{"formula": "Sc2MgCu2", "sg": "No. 127", "case": "(210) surface plane", "xc": "r²SCAN", "E_vac − EF [eV]": 3.45}
{"formula": "Ni2Cu49Ge6", "sg": "No. 8", "case": "(001) surface plane", "xc": "RPBE", "oxygen adsorption energy calculated with the RPBE functional [eV]": 0.59, "RPBE adsorption energy of CO [eV]": -1.30, "RPBE ΔΔE_ads (O − CO) [eV]": 1.89}
{"formula": "GdIn12Al3F24", "sg": "No. 69", "xc": "HSEsol", "density [g/cm^3]": 4.54, "energy above the convex hull of competing phases [meV per atom]": 162}
{"formula": "KLa2CuMo4O16", "sg": "No. 1", "xc": "r²SCAN", "V/N [Å³/atom]": 14.3}
{"formula": "rock-salt YTe", "sg": "No. 225", "xc": "r2SCAN+rVV10", "B0 [GPa]": 69, "experiment": "bulk modulus 67 GPa (powder, high-pressure energy-dispersive XRD)"}
{"formula": "MgZnBeTe3", "sg": "No. 9", "case": "(100) surface plane", "xc": "r²SCAN", "surface energy per unit area [J m-2]": 0.28}
{"formula": "CuTc2O8", "sg": "P-1", "xc": "r2SCAN+U+rVV10", "V/N [Å³/atom]": 14.2}
{"formula": "HfSb2S5", "sg": "No. 166", "xc": "r2SCAN+rVV10", "V/N [Å³/atom]": 23.7}